Computed values

| Formula | Space group | Case | measured | Theory | Remark | Result |
|---|---|---|---|---|---|---|
| LiSeAsS | Pm | - | - | GGA-PBEsol | - | energy of formation -0.62 eV/atom |
| SbGa₃Se₄Te₂ | Cm | - | - | PET-MAD-S 1.6+D3(BJ) (machine-learned potential) | - | lowest optical phonon at the zone centre (negative if imaginary) 27.12 cm⁻¹ |
| TaPd | P4/nmm | +0.8% uniaxial strain along [100] | - | r²SCAN | - | lattice constant c 6.056 Å; density 14.54 g/cm³; mean distance to the nearest neighbour 2.697 Å; shortest distance from Ta to its first shell of neighbours 2.697 Å; longest distance from Ta to its first shell of neighbours 3.314 Å; mean transverse strain -0.339 % |
| Ba₆SrCa₂Zn₃ | Cmm2 | +3% biaxial strain in the (001) plane | - | PET-MAD-S 1.6 (machine-learned potential) | without LO-TO splitting | top optical phonon 135 cm-1 |
| RbKH₂I₄ | I222 | - | - | HSE | - | elastic Debye temperature 110.4 K |
| CdTe | - | +3% shear strain between [001] and [110] | - | optB88-vdW | - | energy relative to the unstrained cell 1.712 meV/atom; shear stress 0.499 GPa |
| Gd5AsSb4 | I4/mmm | - | - | GGA-PBEsol | without LO-TO splitting | top optical phonon 175 cm-1 |
| Ga4As3Bi | P-43m | - | - | r²SCAN | - | shear modulus (Hill average) 38.28 GPa; Young's modulus (Hill average) 95.07 GPa; elastic constant C11 96.74 GPa; elastic constant C12 43.61 GPa; elastic constant C44 48.90 GPa; Poisson's ratio (Hill average) 0.242 |
| rock-salt GaTe | Fm-3m | +0.75% biaxial strain in the (001) plane | unstrained GaTe (C2/m): highest zone-centre phonon = 284 cm⁻¹ (Raman scattering) | LDA | without LO-TO splitting | top optical phonon 102 cm-1 |
| InGa | Fd-3m | - | - | HISS+SOC | - | calculated band gap 0.00 eV |
| ZrTeS₄ | P2/m | +3.6% shear strain between [100] and [010] | - | r2SCAN+D3(BJ) | - | lowest optical phonon at the zone centre (negative if imaginary) 25.01 cm⁻¹ |
| Fe₈CoNi₃ | C2/m | - | - | HSE | - | net moment 2.51 μB/atom |
| LiK₂BiCl₆ | R3 | - | - | GGA-PBEsol | - | static permittivity 14.7 |
| In₂Ga₂AsP₂Sb | P2 | at 2 GPa | - | PBEsol+D3 | doubtful: the gap is so narrow that the bands may be crossed or inverted | calculated band gap 0.14 eV |
| WNbSi | Pmmn | - | - | HISS+SOC | - | calculated band gap 0.00 eV |
| BaAl₂SiSn | P3m1 | - | - | HSE | without LO-TO splitting | top optical phonon 317 cm-1 |